DFT results

purple plague (AuAl2) (space group Fm-3m) by PET-OMat-S (machine-learned potential) => volume 18.5 Å3/atom [measured: volume 18.00 Å³/atom (diffraction)]
orthorhombic Mn3FePd3Ni (space group Imm2), uniaxially strained by +3% along [100] by PBEsol (remark: not the ground state) => volume 13.6 Å3/atom
monoclinic ordered Hf0.5Zr0.5Se2 (space group C2/m), (100)-plane biaxial strain: +1.5%, cell clamped out of plane by PBE+D3(BJ) => strain energy Es 4.616 meV per atom, mean in-plane stress (negative in compression) 1.967 GPa
θ-Al2Cu (space group I4/mcm) by PBEsol => volume 14.5 Å3/atom [measured: volume 14.96 Å³/atom (diffraction)]
rhombohedral ordered Sn0.25Si0.75 (space group R3m) by AM05 => lowest zone-center optical phonon frequency (negative if imaginary) 75.28 cm-1
tetragonal ordered Cd0.5Zn0.5C2N2S2 (space group I-4), uniaxially strained by +2.4% along [001] by PBEsol => hole eff. mass (directional harmonic avg.) 4.629 m_e, strain energy Es -0.078 meV per atom, applied uniaxial stress (σ > 0 for tension) 0.048 GPa
monoclinic Nb3MoS8 (space group Cm) by PBE+D3(BJ) => volume 18.1 Å3/atom
trigonal In6SbAs2P3 (space group P31m) by GFN1-xTB (tight binding) => lowest zone-center optical phonon frequency (negative if imaginary) 22.59 cm-1
rhombohedral AgSbTeSe (space group R3m) by PET-OMAD-S (machine-learned potential) => volume 24.8 Å3/atom
tetragonal Na3Ag2 (space group P4/mmm) by PBEsol => calculated energy gap 0.00 eV
hexagonal CsCdBr3, +1.8% [11-20]/[1-100] shear strain by revPBE => calculated minimum direct band gap 3.068 eV [measured: unstrained CsCdBr3 (P63/mmc): optical gap 4.1 eV (experimental value quoted from earlier work)]
monoclinic TaVO5 (space group Pm), at 6 GPa by r2SCAN => volume 11.7 Å3/atom [measured: TaVO5 (Pnma) at ambient pressure: volume 16.19 Å³/atom (diffraction)]
MoSSe (space group P-6m2) by LDA => ΔHf -0.90 eV/atom
TiZrC2 (space group P4/mmm) by SCAN (remark: doubtful: it includes the strain energy of another functional's geometry) => ΔHf -0.93 eV/atom
trigonal TlGaAlSb3 (space group P3m1) by PW91 (remark: doubtful) => DOS within ~0.2 eV of EF 0.040 states/eV per atom
rhombohedral ordered Ga0.4Al0.6P0.8As0.2 (space group R3m), fixed In2Al3P4As cell by revTPSS => electron effective mass m* 0.12 m_e
body-centered cubic La by PBE+D3(BJ)+SOC => DOS within ~0.2 eV of EF 2.949 states/eV per atom, average Fermi velocity 2.741 10⁵ m/s
KAuS (space group Cmcm), -0.8% uniaxial strain along [001] by PBEsol0 => calculated minimum direct band gap 3.518 eV
rhombohedral Sb3AsSe3 (space group R3m), uniaxially strained by -1.2% along [1-100] by LDA (remark: doubtful) => electron effective mass m* 1.59 m_e
trigonal HfZrGeO6 (space group P3m1) by CHGNet 0.3.0 (machine-learned potential) => lowest zone-center optical phonon frequency (negative if imaginary) 33.69 cm-1
Cd3ZnSe4 (space group P3m1), -2.25% biaxial strain in the (0001) plane by MACE-MPA-0 (machine-learned potential) => strain energy Es 7.291 meV per atom, mean in-plane stress (negative in compression) -1.859 GPa
tetragonal YAlGa2N4 (space group I-4) by PBEsol => electron effective mass m* 0.25 m_e
trigonal Sn2ZnS3 (space group P-3m1) by PET-OMAD-S (machine-learned potential) => ΔHf -0.47 eV/atom
rhombohedral Mg3Zn4S2Se5 (space group R3m) by PBE => volume 23.9 Å3/atom